Calculations on K_Ca in pyrochlore calcium pyroniobate (1 in 8) with r2SCAN yield a calculated largest energy gap near the Fermi level of 1.881 eV and a calculated energy separation between the highest filled and lowest empty states of 0.231 eV. Experiment gives undoped Ca2Nb2O7 (phase not stated) a band gap of 4.3 eV (powder).
Calculations on monoclinic ZrSSe (Pm, #6) with HSE06+D3(BJ) yield a calculated largest energy gap near the Fermi level of 0.873 eV and a calculated energy separation between the highest filled and lowest empty states of 0.873 eV. When ZrSSe (alloy, P-3m1) is measured, the band gap is 1.32 eV (optical absorption).
Calculations on Ga_Sn in chalcopyrite cadmium tin phosphide (1 in 10) with rev-vdW-DF2 yield a calculated largest energy gap near the Fermi level of 0.362 eV and a calculated energy separation between the highest filled and lowest empty states of 0.000 eV. Experiment gives undoped CdSnP2 (chalcopyrite, I-42d) a band gap of 1.17 eV (298 K, direct).
With HISS, we obtain for Bi_Si in gittinsite (CaZrSi2O7) (1 in 6) a calculated largest energy gap near the Fermi level of 3.057 eV, a calculated energy separation between the highest filled and lowest empty states of 2.031 eV, a net spin magnetic moment per cell of 1 μB and a largest atomic spin magnetic moment of 0.309 μB.
With HSE12, we obtain for Te_S in stannite copper zinc silicon sulfide (1 in 16) a calculated largest energy gap near the Fermi level of 2.408 eV and a calculated energy separation between the highest filled and lowest empty states of 2.408 eV. In the lab, undoped Cu2ZnSiS4 (wurtz-stannite, Pmn21) shows a band gap of 2.97 eV (300 K, indirect).
Calculations on triclinic In2Ga2SnO8 (indium gallium tin oxide) (P-1, #2) with evGW0@r2SCAN yield a calculated largest energy gap near the Fermi level of 3.394 eV and a calculated energy separation between the highest filled and lowest empty states of 3.394 eV.
With HSE06+D3(BJ), we obtain for Bi substituting for Ge in GeS2 (P42/nmc) (1 in 8) a calculated largest energy gap near the Fermi level of 1.191 eV and a calculated energy separation between the highest filled and lowest empty states of 0.000 eV. Measurements on undoped GeS2 (phase not stated) find a band gap of 3.4 eV.
With r2SCAN, we obtain for Sb substituting for As in BaCuAs (I41md) (1 in 10) a calculated largest energy gap near the Fermi level of 0.233 eV and a calculated energy separation between the highest filled and lowest empty states of 0.233 eV.
With r2SCAN, we obtain for Cl substituting for O (site 5 of 5) in MgSn2O5 (Cmc21) (10% Cl) a calculated largest energy gap near the Fermi level of 1.382 eV and a calculated energy separation between the highest filled and lowest empty states of 0.000 eV.
With HSE06, we obtain for neutral v_Ba (site 1 of 2) in orthorhombic Ba3Ti2PbO9 (barium titanium lead oxide) (Amm2, #38) (30-atom cell) (remark: doubtful: the run may have ended in a false, metastable or unconverged electronic or spin state) a calculated largest energy gap near the Fermi level of 1.129 eV, a calculated energy separation between the highest filled and lowest empty states of 0.000 eV, a net spin magnetic moment per cell of 0.500 μB and a largest atomic spin magnetic moment of 0.220 μB.
With RS-DDH, we obtain for Ca_Sn (site 2 of 2) in rhombohedral tin disulfide (R-3m, #166) (1 in 12) (remark: doubtful: the cell, or its vacuum, may be too small for this result) a calculated largest energy gap near the Fermi level of 0.890 eV, a calculated energy separation between the highest filled and lowest empty states of 0.883 eV and a largest atomic spin magnetic moment of 0.506 μB. Experimentally, SnS2 (P-3m1) has a band gap of 2.1 eV (n-type).
Calculations on S substituting for Se (site 1 of 3) in La3AgSiSe7 (P63) (1 in 28) with r2SCAN yield a calculated largest energy gap near the Fermi level of 1.935 eV and a calculated energy separation between the highest filled and lowest empty states of 1.935 eV.